tin(II) selenide in No. 11, free-standing 2D crystal, 1-layer
functional: hybrid DFT (HSE06)
remark: doubtful: the cells may differ in a second way, such as a distortion that only some of them made, so their differences needn't come from the stated change
VBM depth below vacuum: 4.5 eV
measured: SnSe (orthorhombic (GeS-type, Pnma)): ionisation energy 4.92 eV ((100) face, XPS secondary cut-off)

δ-gallium(II) selenide, free-standing 2D crystal, 1-layer
functional: rev-vdW-DF2
VBM depth below vacuum: 6.0 eV
measured: GaSe (P-6m2): ionisation energy 5.4 eV (ultraviolet photoemission in ultrahigh vacuum)

CoSb$_2$O$_3$Br$_2$, Pb-on-Sb substitution (Pb$_\text{Sb}$) in a sheet, Pb doping level: 12.5%
functional: hybrid DFT (HSE06)
remark: not the ground state; doubtful
VBM depth below vacuum: 6.9 eV

K2TlVSe4 in I-42m, (001) surface, 7.6 Å film
functional: BEEF-vdW
VBM depth below vacuum: 5.7 eV

Ga$_3$InBP$_5$ (11$\bar{2}$0) surface in No. 160, 5.7 Å slab
functional: HISS
remark: doubtful: the cells may differ in a second way, such as a distortion that only some of them made, so their differences needn't come from the stated change
VBM depth below vacuum: 5.5 eV

ReTl$_2$Cl$_2$Br$_4$ (001) surface in No. 12, 11.8 Å slab
functional: hybrid DFT (HSE06)
remark: not the ground state
VBM depth below vacuum: 6.7 eV

SrGa2Si2 in P-3m1, (11-20) surface, 4.2 Å film
functional: hybrid DFT (HSE06)
VBM depth below vacuum: 4.1 eV

Sr2CdSb2 in Cmc21, (010) surface, 8.8 Å film
functional: DFT (PBEsol)
VBM depth below vacuum: 3.0 eV

ZnTa2O6 in Imm2, (100) surface, 11.3 Å film
functional: r²SCAN+rVV10
VBM depth below vacuum: 7.1 eV

B$_4$PAs$_2$Sb (010) surface in No. 8, 3.4 Å slab
functional: hybrid DFT (HSE06)
VBM depth below vacuum: 5.9 eV

Na2CdGeO4 in I-4, (100) surface, 5.1 Å film
functional: DFT (r2SCAN)
VBM depth below vacuum: 5.2 eV

Zn$_4$MgSe$_4$Te (010) surface in No. 44, 8.2 Å slab
functional: DFT (LDA)
VBM depth below vacuum: 5.7 eV